Calculated properties

[PBEsol] palladium nickel antimonide Pd₂NiSb₆ [P3̄1m, #162], (101̄0) facet, 5.7 Å film: workfunction = 4.5 eV
[LDA] V5Ir [Cmmm], (010) surface, 12.5 Å film: workfunction = 4.4 eV
[optB88-vdW] barium gold germanide Ba₃Au₂Ge₄ [C2/m, #12], (110) facet, 8.3 Å film: workfunction = 3.3 eV
[HISS] intermetallic HfCo₆Ga₅ (010) [Cmmm, #65], 18.3 Å film (remark: doubtful): workfunction = 4.5 eV
[PBEsol] hafnium rhodium arsenide HfRhAs [P6̄2m, #189], (101̄0) facet, 17.2 Å film: workfunction = 3.7 eV
[PBEsol+SOC] intermetallic FeCo₅Ni₂ (100) [I4/mmm, #139], 3.5 Å film: workfunction = 4.7 eV
[BEEF-vdW] lanthanum zinc silicide LaZn₃Si [I4mm, #107], (100) facet, 6.2 Å film: workfunction = 3.8 eV
[mBEEF] lanthanum palladium phosphide La₂Pd₄P₃ [I4̄m2, #119], (100) facet, 6.2 Å film: workfunction = 4.0 eV
[PBEsol] intermetallic YNi₂Cu (112̄0) [R3̄m, #166], 4.0 Å film: workfunction = 4.3 eV
[SOGGA] intermetallic YPtAu₂ (100) [I4/mmm, #139], 6.1 Å film: workfunction = 4.4 eV
[rev-vdW-DF2] vanadium ditelluride [R3m, #160], nanosheet, 4 layers: workfunction = 5.2 eV; vs observed: VTe2 (P-3m1): work function 4.7 eV (film, 1 layer, (001) face, 300 K, synchrotron photoemission)
[r2SCAN] AsSnTe₃, substitutional aluminum on the arsenic site in a sheet, 1 in 7: workfunction = 5.0 eV
[PBEsol] strontium niobium oxide SrNbO₃ [I4/mcm, #140], (100) facet, 5.7 Å film: workfunction = 2.9 eV
[HSE12s+SOC] Nb2VW [Fm-3m], (110) surface, 4.5 Å film: workfunction = 4.4 eV
[HSE06] intermetallic LaPdCuSn₂ (010) [P2₁/m, #11], 13.4 Å film: workfunction = 4.1 eV
[PBEsol] Ca3Ga2Ge2 [Immm], (010) surface, 11.1 Å film: workfunction = 3.6 eV